First-principles data

[PW91] GeSe2 [Fdd2], (010) surface, 22.1 Å film: electron affinity = 4.7 eV
[GFN1-xTB (tight binding)] tetragonal ordered In0.5Ga0.5N [P-4m2, No. 115]: highest zone-centre vibration of the computed cell = 444.5 cm⁻¹, energy of mixing from InN and GaN in the F-43m structure = -63.31 meV/atom
[SCAN] monoclinic HfZr2Sn3N8 [C2/m, No. 12]: electron effective mass = 0.17 m_e
[DFT (LDA)] C40 NbSi2 [P6222, No. 180]: calculated band gap = 0.0 eV [experiment: band gap = 0 eV (a metal, no gap)]
[rigid-ion Morse (force field)] TiSiO4 [P2]: volume = 16 Å³/atom
[DFT (LDA)] 4H-SnS2 [P63mc, No. 186], 2D sheet, 2 layers: electron affinity = 5.6 eV [experiment: SnS2 (P-3m1): electron affinity = 4.16 eV (single crystal, 300 K, slight surface contamination, possible band bending, XPS and IPES)]
[DFT-PBEsol] monoclinic LaYTa2O8 [P2, No. 3], neutral interstitial O, 24-atom cell, from the pure elements: formation energy = 0.8 eV
[DFT-PBE] orthorhombic ordered CsAuI2.5Br0.5 [Fmm2, No. 42] (remark: doubtful): electron effective mass = 0.24 m_e
[DFT (r2SCAN)] rhombohedral BiInO3 [R32, No. 155], neutral Bi-on-In antisite, 30-atom cell, from the pure elements (remark: doubtful: it includes the strain energy of another functional's geometry): formation energy = 1.2 eV
[HSE06@PBE] wurtzite GaN (10-10) surface [P63mc, No. 186], 11.2 Å film: calculated smallest direct gap = 2.624 eV [experiment: bulk GaN (hexagonal, P63mc): band gap = 3.5 eV (0 K)]
[PBE+D4] SrCu2Ga [R-3m], (11-20) surface, 4.2 Å film: density of states within about 0.2 eV of the Fermi level = 0.833 states/eV per atom
[DFT (r2SCAN)] orthorhombic TiSi (010) surface [Cmmm, No. 65], 8.2 Å film (remark: doubtful: it includes the strain energy of another functional's geometry): surface energy = 1.2 J/m2
[DFT (LDA)] trigonal Mg3CdZn2O6 [P3m1, No. 156] (remark: doubtful): static dielectric constant = 8
[DFT-PBEsol] orthorhombic HfPdSi [Pnma, No. 62], Si-site Ga, 1 in 8: substitution energy = 0.9 eV
[DFT-PBEsol] Ni3Al4 [C2/m], (110) surface, 7.2 Å film: surface energy = 1.7 J/m2
[DFT-PBE] marcasite-type FeSe2 [Pnnm, No. 58] (remark: doubtful): volume = 17 Å³/atom [experiment: volume = 16.48 Å³/atom (50 K, diffraction)]